Simulation summary

r²SCAN gives Zr7RhCdIn (P4/mmm) a magnetic moment per atom of 0.00 μB per atom.
r2SCAN+rVV10 gives Bi₄TeSe₄S (R-3m, rhombohedral) a volume per atom of 29.5 A^3/atom.
PBEsol gives MoC (Immm, orthorhombic) a ΔH_f of -0.01 eV/atom. Experiment gives MoC (phase not stated) a formation enthalpy of -8.368 kJ/mol, or -0.04336 eV/atom (298 K).
r²SCAN gives ZrVC₂ (R-3m, rhombohedral) a shear elastic modulus of 188 GPa and an E-modulus of 456 GPa.
r²SCAN predicts that the (100) face of FeGeO₃ (C2/m, monoclinic) has a surface energy of 0.35 J/m2.
r²SCAN gives the (20-21) face of MgTiO₂ (P-6m2, hexagonal) (remark: may be polar) a surface energy of 1.46 J/m2.
the study of adsorption in BEEF-vdW (on RPBE's structures) gives the (02-21) face of Ni₁₂Zn₃GaN₃ (R-3m, rhombohedral) a Bayesian error estimate σ for the adsorption energy of nitrogen (BEEF-vdW) of 0.28 eV, a Bayesian error estimate σ for the adsorption energy of oxygen (BEEF-vdW) of 0.22 eV and a BEEF-vdW ensemble uncertainty in the adsorption energy difference between N and O of 0.29 eV.
r²SCAN gives NbFeAs (F-43m, cubic) a magnetic moment per atom of 0.00 μB per atom.
r²SCAN predicts that the (015) surface of Ru2Ir3B3 (Amm2) has a surface energy of 2.35 J/m2.
r²SCAN predicts that SbAs₃O₉ (Cc, monoclinic) has a magnetic moment per atom of 0.00 μB per atom.
r²SCAN predicts that CsNdTe₂ (R-3m, rhombohedral) has an ε_elec from r2SCAN of 5.96.
rev-vdW-DF2 gives brizziite (NaSbO₃) a volume per atom of 13.3 A^3/atom. Measurements on NaSbO3 (R-3) find a volume of 12.92 Å³/atom (diffraction).
r2SCAN+U predicts that Li₁₂Fe₁₆SiO₃₂ (P-43m, cubic) has a magnetic moment per atom of 0.66 μB per atom.
r²SCAN gives alpha-NaAlO₂ a calculated band gap of 5.97 eV.
r²SCAN gives TiVMoN₃ (R3, rhombohedral) a volume per atom of 9.3 A^3/atom.
r²SCAN predicts that Sc₃Ir (Pnma, orthorhombic) has a ΔH_f of -0.67 eV/atom.
r²SCAN gives a neutral O vacancy in NaCa15Ir8Ta8O48 (P1) (O-rich) a formation energy of 4.29 eV.
HSE06 predicts that LiCuZnTe₂ (R3m, rhombohedral) has a calculated band gap of 1.65 eV.
DD-RSH-CAM with spin-orbit coupling predicts that PbSnF4 (P4/mmm) has a calculated smallest vertical gap relative to the band gap E_g, both from DD-RSH-CAM of 0.08 eV.
r²SCAN gives the (11-22) face of TaWSi₄ (P6₄22, hexagonal) an electron work function of 4.43 eV.
r²SCAN predicts that the (010) face of Ir₁₀Cu₂Au₁₆Be₁₂Cd₂Al₃ (C2/m, monoclinic) (slab: large) has an adsorption energy E_ads of H at the r2SCAN level of 0.07 eV, an adsorption energy E_ads of O at the r2SCAN level of 2.03 eV and an E_ads(H) − E_ads(O) (r2SCAN) of -1.95 eV.
r2SCAN+rVV10 gives PbSn₃O₈ (P2/m, monoclinic) a shear elastic modulus of 83 GPa and an E-modulus of 219 GPa.
optB88-vdW gives Li14Pt5B10C10 (R-3m) a volume per atom of 9.3 A^3/atom.
r²SCAN gives CdGa₂SiP₄ (I-42m, tetragonal) a shear elastic modulus of 50 GPa and an E-modulus of 126 GPa.
r²SCAN predicts that Mn₇Si₁₂ (I4₁22, tetragonal) has a ΔH_f of -0.23 eV/atom.
r²SCAN predicts that La₃NTe₃ (I4₁32, cubic) has a ΔH_f of -1.49 eV/atom.
r²SCAN gives ScHfFe3Al (P63mc) a theoretical density of 7.71 g/cm³, an energy above the convex hull of competing phases of 20 meV/atom, an energy of cohesion of 4.96 eV/atom and a Fermi-level density of states of 0.52 per eV per atom.
r²SCAN predicts that SrCa₂GeS₄ (P3₁, trigonal) has a volume per atom of 24.3 A^3/atom.
r²SCAN predicts that Ni₂PtGa₃ (P6/mmm, hexagonal) has a volume per atom of 15.1 A^3/atom.
r²SCAN gives Ruddlesden–Popper Gd₂Ti₂O₅S₂ a theoretical density of 5.54 g/cm³, an energy above the convex hull of competing phases of -42 meV/atom and an energy of cohesion of 6.58 eV/atom.
a learned potential, on slabs that it relaxed and DFT didn't gives NaMn₂FeO₆ (C2/m, monoclinic) an area-weighted surface energy of the Wulff shape (MLIP-relaxed slabs, no DFT relaxation) of 0.78 J/m2, an area fraction of the dominant facet family in the Wulff shape (MLIP-relaxed slabs, no DFT relaxation) of 44 %, an equilibrium morphology flatness from MLFF-optimised slabs without DFT re-optimisation of 2.2, an elongation of the Wulff construction from slabs optimized with a machine learning interatomic potential but not with DFT of 1.02 and a Wulff shape sphericity (MLIP-relaxed slabs, no DFT relaxation) of 0.82.
r²SCAN gives Ni₆GaTe₂ (Cmmm, orthorhombic) a ΔH_f of -0.19 eV/atom.